Formula  Symmetry  System  Functional  Remark  Result  measured
intermetallic MoMg<sub>6</sub>  Fm-3m  -  LDA  -  min. optical phonon freq. at Γ (imag. as negative) -41.53 cm-1  -
intermetallic AuAl  P2<sub>1</sub>/m  +0.5% [001] uniaxial strain  mBEEF  -  theoretical bandgap 0.00 eV  unstrained AuAl (monoclinic B31, P21/m): band gap 0 eV (metallic, no gap)
ruthenium zirconium niobium nitride RuZrNbN<sub>2</sub>  R3m  -1% [0001] uniaxial strain  TM  -  density of electronic states g(E) within roughly 0.2 eV on either side of the Fermi level 0.567 states/eV per atom  -
intermetallic Hf<sub>4</sub>Mn  Ibam  -  r2SCAN  -  density of electronic states g(E) within roughly 0.2 eV on either side of the Fermi level 1.026 states/eV per atom; electron spin polarization in an energy window around E<sub>F</sub> -2.68 %; largest single-site spin moment (m<sub>max</sub>) 1.992 μB  -
barium silver copper fluoride BaAg<sub>2</sub>CuF<sub>8</sub>  I-4  -  r2SCAN  -  V/N 13.9 Å3/atom  -
intermetallic Pt<sub>2</sub>Ag  Cmmm  -  r2SCAN  -  density of electronic states g(E) within roughly 0.4 eV on either side of the Fermi level 0.908 states/eV per atom  -
BiAsSe2Te  R-3m  -  r²SCAN+D3(BJ)  -  theoretical smallest direct gap 0.761 eV  -
BaPb<sub>2</sub>Te<sub>2</sub>Se  Immm  -  LDA  doubtful  directionally averaged hole effective mass (harmonic mean) 0.231 m0  -
Ni5In  Cmmm  spins ferromagnetic  PBEsol  -  net magnetization 0.20 μ_B/atom  -
In4Ga2P5As  P3m1  +4.5% uniaxial strain along [1-100]  r2SCAN  -  strain energy 14.62 meV/atom; axial stress under uniaxial loading (tensile positive) 4.324 GPa  -
tungsten manganese indium boride WMn<sub>2</sub>InB<sub>4</sub>  Pmmm  -  r2SCAN  doubtful  element-resolved orbital moment for the most magnetic element 0.014 μB  -
intermetallic TaNb<sub>3</sub>Ni<sub>8</sub>Cu<sub>4</sub>  Fmm2  P = 10 GPa  LDA  -  density of electronic states g(E) within roughly 0.4 eV on either side of the Fermi level 0.607 states/eV per atom  -
C<sub>2</sub>H<sub>14</sub>F<sub>4</sub>O<sub>5</sub>TeZr  P-1  -  rVV10  -  formation energy per atom -1.29 eV/atom  -
tin cadmium sulfide SnCdS<sub>2</sub>  P-3m1  -  PBEsol  -  K<sub>0</sub> 70 GPa  -
niobium cobalt silicide NbCo<sub>3</sub>Si<sub>2</sub>  P4/mmm  constrained to the NbCo<sub>3</sub>Al<sub>2</sub> lattice  r2SCAN  -  optical reflectivity at a wavelength of 589 nm 47.53 %; index of refraction at 589 nm 3.564; k at 589 nm 2.517; index of refraction at 193 nm 2.382; k at 193 nm 2.292  -
Sn<sub>2</sub>Si<sub>2</sub>CGe<sub>3</sub>  Cmm2  -  r2SCAN  -  density of electronic states g(E) within roughly 0.2 eV on either side of the Fermi level 0.111 states/eV per atom  -
intermetallic Zr<sub>3</sub>Pd<sub>5</sub>  P4/mmm  constrained to the Ti<sub>3</sub>Pd<sub>5</sub> lattice  r2SCAN  -  density of electronic states g(E) within roughly 0.2 eV on either side of the Fermi level 0.484 states/eV per atom; G<sub>VRH</sub> 61.91 GPa; Hill Young's modulus E<sub>H</sub> 173.1 GPa; C<sub>11</sub> 326.6 GPa; C<sub>12</sub> 300.5 GPa; C<sub>13</sub> 225.8 GPa  -
C<sub>29</sub>H<sub>23</sub>OP  Cc  P = 0.5 GPa  HSE06+D3(BJ)  doubtful: the cell isn't fully relaxed  theoretical bandgap 4.51 eV  -
Sn<sub>3</sub>Ge<sub>5</sub>Si<sub>6</sub>  Cm  -  r2SCAN  -  formation energy per atom 0.10 eV/atom  -
HfZr<sub>7</sub>C<sub>4</sub>As  R3m  -  LAK  doubtful: it includes the strain energy of another functional's geometry  formation energy per atom -0.78 eV/atom  -
intermetallic V<sub>6</sub>WFe  Amm2  biaxially strained by +1% in the (001) plane  HISS  -  theoretical bandgap 0.00 eV  -
Ta2CoIrGe2  Pmc21  +1.2% biaxial strain in the (100) plane  PBEsol  -  V/N 14.7 Å3/atom  -
Rb<sub>3</sub>NbSeTe<sub>3</sub>  R3m  -  PBEsol  -  min. optical phonon freq. at Γ (imag. as negative) 36.38 cm-1  -
Cu2ScAlSe4  I-42m  -  mBJ  doubtful  directionally averaged hole effective mass (harmonic mean) 1.331 m0  -
iron monosilicide (FeSi)  Pm-3m  -1% [001] uniaxial strain  MS2  -  theoretical bandgap 0.00 eV  unstrained FeSi (P213): band gap 0.04 eV (approximate value, correlation-induced gap)
Mg4SSeTe2  Aem2  -  WC  -  V/N 29.0 Å3/atom  -
Fe<sub>2</sub>AlB<sub>2</sub> MAB phase  -  -  CHGNet 0.3.0 (machine-learned potential)  -  V/N 9.1 Å3/atom  volume 9.28 Å³/atom (diffraction)
delafossite silver gallate  R-3m  +0.8% [0001] uniaxial strain  WC  -  V/N 12.2 Å3/atom  unstrained AgGaO2 (Pna21): volume 13.59 Å³/atom (293 K, diffraction)
CaSnSb<sub>2</sub>O<sub>8</sub>  C2/m  -  HSE06  -  theoretical bandgap 2.48 eV  -
W2RuAg  Pmm2  at 4 GPa  BEEF-vdW  -  density of electronic states g(E) within roughly 0.2 eV on either side of the Fermi level 0.777 states/eV per atom; average v<sub>F</sub> 3.784 10⁵ m/s  -
intermetallic Ba<sub>2</sub>CdPb<sub>7</sub>  P-4m2  -  PBEsol  -  formation energy per atom -0.26 eV/atom  -
BaMnCO3F2  P63/m  spins ferromagnetic  mTASK  -  largest single-site spin moment (m<sub>max</sub>) 4.685 μB  -